First-principles data

Calculations on orthorhombic RhGe with r2SCAN meta-GGA (remark: doubtful: it includes the strain energy of another functional's geometry) yield a formation energy of -0.56 eV per atom. When it is measured, the formation enthalpy is -113.8 kJ/mol (direct synthesis calorimetry).
Calculations on GeCSi$_2$O$_8$ (space group C2, monoclinic) with MACE-MPA-0 (machine-learned potential) yield a lowest optical phonon at the zone centre (negative if imaginary) of 67.27 cm⁻¹.
Calculations on TiSi$_2$ (space group Fm$\bar{3}$m, cubic) with DFT (PBE) (remark: doubtful) yield a largest spin moment on one atom of 0.025 μB.
Calculations on Rb$_2$Cu$_2$Ti$_2$PN$_3$ (space group Fmm2, orthorhombic) with PW91 yield a formation energy of -0.73 eV per atom.
With r2SCAN meta-GGA, we obtain for CsScPBr (space group R3m, rhombohedral) a volume of 29.9 Å³ per atom.
Calculations on a two-dimensional structure of WTe$_2$ (+2% uniaxial strain in its plane, at right angles to a shortest lattice vector) with DFT (PBE) yield a work function of 4.39 eV.
Calculations on NaLiNb$_2$Se$_6$ (space group R32, rhombohedral) (at 1.5 GPa) with DFT (PBE) yield a change in volume of -2.453 %.
Calculations on GaAl$_2$P$_2$As (space group Imm2, orthorhombic) with DFT (PBE) (remark: without LO-TO splitting) yield a highest zone-center phonon of 424 cm⁻¹.
With PBE+D3(BJ), we obtain for colquiriite LiCaAlF$_6$ (+1.5% biaxial strain in the (0001) plane, other dimensions held) a calculated band gap of 7.74 eV. When unstrained LiCaAlF6 (P-31c) is measured, the band gap is 12.65 eV (single crystal, synchrotron VUV reflection and luminescence excitation spectra).
Calculations on ordered Ga$_{0.2}$Al$_{0.8}$As (space group R3m, rhombohedral) with GFN1-xTB (tight binding) yield a lowest optical phonon at the zone centre (negative if imaginary) of 36.33 cm⁻¹.
Calculations on CoCuAl$_5$ (space group Cm, monoclinic) with rev-vdW-DF2 yield a density of states within about 0.2 eV of the Fermi level of 0.355 states/eV per atom.
With HSE06 hybrid DFT, we obtain for YH$_3$ (space group Pm$\bar{3}$m, cubic) a calculated band gap of 3.72 eV. In experiments on YH3 (P-3c1), the band gap is 2.45 eV.
Calculations on Pb$_2$ZrSnO$_6$ (space group Fm$\bar{3}$m, cubic) with rSCAN (remark: doubtful) yield a hole mass (harmonic mean over directions) of 0.820 m_e.
Calculations on Mg$_2$FeH$_6$ (space group Fm$\bar{3}$m, cubic) with r2SCAN meta-GGA yield a volume of 7.2 Å³ per atom. In the lab, Mg2FeH6 (Fm-3m) shows a volume of 7.38 Å³/atom (diffraction).
With DFT (PBE), we obtain for orthorhombic ZnGeN2 (space group Pna21) (+2% biaxial strain in the (001) plane) a lattice constant a of 5.621 Å, a lattice constant b of 6.626 Å, a lattice constant c of 5.202 Å, a density of 5.693 g/cm³, a mean distance to the nearest neighbour of 1.939 Å and a shortest distance from Zn to its first shell of neighbours of 2.073 Å. Measurements on ZnGeN2 (Pna21) find a = 5.45 Å (powder, neutron diffraction, on the paper's own axes).
Calculations on rock-salt ZrN with DFT (PBEsol) yield a lattice constant a of 4.554 Å, a density of 7.400 g/cm³ and a mean distance to the nearest neighbour of 2.277 Å. Measurements on it find a = 4.567 Å (NaCl type) and a density of 7.35 g/cm³ (fcc).